Within SevenNet-0 (machine-learned potential), trigonal C6 Hf1 Si5 in P3m1 is found to have a formation energy of -0.22 eV per atom. rhombohedral Al1 Ga1 O3 in R3m (ε_[1-100] = -2%, uniaxial) was studied in r²SCAN+rVV10, where its calculated band gap equals 2.47 eV. When Al1 Ga1 O3 (alloy, R-3c) is measured, the band gap is 6.45 eV (film, XPS energy-loss onset). orthorhombic Mg1 O3 Zn2 in Imm2 (applied [001]–[100] shear of +1.8%) was studied in GGA-PBE, where its mean distance to the nearest neighbour equals 1.989 Å, its shortest distance from O to its first shell of neighbours equals 1.977 Å and its longest distance from O to its first shell of neighbours equals 2.013 Å. orthorhombic Cu1 H2 Na1 S2 in Pccm ((010)-plane biaxial strain: +1%) was studied in r²SCAN, where its lattice constant a equals 4.733 Å, its lattice constant b equals 6.480 Å, its lattice constant c equals 6.442 Å, its density equals 2.567 g/cm³, its mean distance to the nearest neighbour equals 1.761 Å and its shortest distance from S to its first shell of neighbours equals 1.352 Å.